First-principles data

According to LAK, BGaP2Si4 (space group No. 82) has a calculated direct band gap of 0.842 eV.

According to HSE06, yttrium fluoride (YF3) (space group No. 194) has a calculated direct band gap of 9.879 eV and a directionally averaged hole effective mass (harmonic mean) of 2.288 mₑ.

At the LDA level, SnTe6Zn5 (space group No. 156) shows a calculated direct band gap of 0.932 eV.

According to r2SCAN+D3(BJ), naphthalene (C10H8) (at 1 gigapascals) has a calculated direct band gap of 3.234 eV. When C10H8 (P21/c) at ambient pressure is measured, the optical gap is 3.9 eV (lowest singlet exciton).

According to revM11, C2H6Cd (space group No. 14) has a calculated direct band gap of 10.11 eV.

According to optB88-vdW, C7H3ClN2O2 (space group No. 2) (+1.6% axial strain in the [010] direction) has a calculated direct band gap of 2.643 eV.

According to HSEsol, As3KMg4 (space group No. 166) has a calculated direct band gap of 1.469 eV.

According to r2SCAN, MgSe4Zn3 (space group No. 215) has a calculated direct band gap of 2.150 eV.

According to r2SCAN, GaNi2O6P (space group No. 146) has a calculated direct band gap of 2.328 eV.

According to optPBE-vdW, CTe2 (space group P42/mnm) has a calculated direct band gap of 1.553 eV.

At the HSE06 level, silver dicyanamide (AgC2N3) (space group No. 62) ((001) in-plane biaxial strain of +1.5%) shows a calculated direct band gap of 5.112 eV.

At the r2SCAN level, BiHf2NaO6 (space group No. 12) shows a calculated direct band gap of 3.635 eV.

According to HSEsol, SrLaAgSe3 (space group C2/m) (+0.75% biaxial strain in the (010) plane) has a calculated direct band gap of 1.674 eV.

According to TPSS, Mo3O16WZr2 (space group No. 1) ((001) in-plane biaxial strain of +0.5%) has a calculated direct band gap of 3.158 eV.

At the HSE06 level, Nb2O6Sn (space group No. 15) shows a calculated direct band gap of 2.657 eV.

According to DD-RSH-CAM, hexagonal tungsten trioxide (space group No. 191) ((11-20) in-plane biaxial strain of -1%) has a calculated direct band gap of 2.809 eV. Experimentally, unstrained WO3 (P21/c) has a smallest direct gap of 3.5 eV (direct optical gap, photoelectrochemical).

At the GLLB-SC level, Al5As3InP3 (space group No. 156) (at 3 gigapascals) shows a calculated direct band gap of 2.217 eV.

At the HSE06 level, In2Se6Zn3 (space group No. 146) shows a calculated direct band gap of 1.907 eV and a directionally averaged hole effective mass (harmonic mean) of 0.417 mₑ.

According to PBEsol, K3NaNb4O12 (space group No. 229) ((111) in-plane biaxial strain of -3.6%) has a calculated direct band gap of 1.537 eV.

At the HSE06 level, AlAsGa2In2P4 (space group No. 8) shows a calculated direct band gap of 1.925 eV.

According to HSE06, CsNa2Se4V (space group No. 121) has a calculated direct band gap of 2.031 eV and a directionally averaged hole effective mass (harmonic mean) of 1.141 mₑ.

According to HSE06, Cu2MgS2Se2Si (space group No. 5) has a calculated direct band gap of 2.506 eV and a directionally averaged hole effective mass (harmonic mean) of 0.575 mₑ.

At the r2SCAN+rVV10 level, germanium monosulfide (GeS) (space group No. 38) (same cell size and shape as SnS) (remark: doubtful: the gap is so narrow that the bands may be crossed or inverted) shows a calculated direct band gap of 0.700 eV. Experimentally, unstrained GeS (Pnma) has a smallest direct gap of 1.6 eV (single crystal, room-temperature absorption).

At the SOGGA11-X level, AgAuSSe2Si (space group No. 4) (remark: doubtful: the cells may differ in a second way, such as a distortion that only some of them made, so their differences needn't come from the stated change) shows a calculated direct band gap of 4.735 eV.